NbV4Rh (F-43m) | LDA | DOS near E_F (about ±0.2 eV) 1.230 states/eV per atom
AlGaInScSe6 (R3) | WC (remark: doubtful: it includes the strain energy of another functional's geometry) | formation energy -0.79 eV atom⁻¹
Pt3Pd9Hf2Sc2 (I4/mmm) | r2SCAN-L (remark: doubtful: it includes the strain energy of another functional's geometry) | formation energy -0.91 eV atom⁻¹
MgRu2Nb (Fm-3m) | LDA | DOS near E_F (about ±0.2 eV) 0.709 states/eV per atom | average v_F 4.180 10⁵ m/s
InAu6La2 (Fm-3m), on the lattice of Sr2Au6In | r²SCAN | calculated energy gap 0.00 eV
Ni9Mn2Hf (P4/mmm), -0.75% uniaxial strain along [100] | r²SCAN | magnetization M 0.93 μB per atom
Al2Cr5CN2 (R-3m), spins ferromagnetic | GAM | calculated energy gap 0.00 eV
CdAu2Te2 (P21/m) | GGA-PBEsol | formation energy -0.05 eV atom⁻¹
VS2, sheet | GGA-PBEsol | average distance from each atom to its closest neighbor 2.331 Å | geometric thickness (center to center of the outermost atoms) 2.947 Å | unit-cell parameter a 3.129 Å | ⟨d⟩ from the V site to its 6 NNs 2.331 Å
fluorite-type LaH2 (Fm-3m) | HSEsol | calculated energy gap 0.00 eV [experiment: band gap 0 eV (metallic, no gap)]
Ga2La (P6/mmm) | HISS | DOS near E_F (about ±0.2 eV) 0.377 states/eV per atom | average v_F 6.463 10⁵ m/s
SnMnTl2Te4 (I-42m) | GAM | maximum local spin moment 4.419 μ_B
PdSnSe3 (C2/m) | r2SCAN+rVV10 | unit-cell parameter a 15.36 Å | b-axis length 3.759 Å | c 9.604 Å | ρ_calc 5.785 g/cm3 | average distance from each atom to its closest neighbor 2.495 Å | ∠(a, c) of the conventional cell 107.0 °
CCl4 (Cmc21) | PBEsol+D3 | calculated E_g (direct) 4.554 eV
Li2HgSiSe3Te (P1), P1 order with 50% unlike pairs | GGA-PBEsol | cell volume per atom 25.2 A^3/atom
C14H10N4O4 (P-1) | HSE06+BSE | E_b (lowest direct exciton) 3.046 eV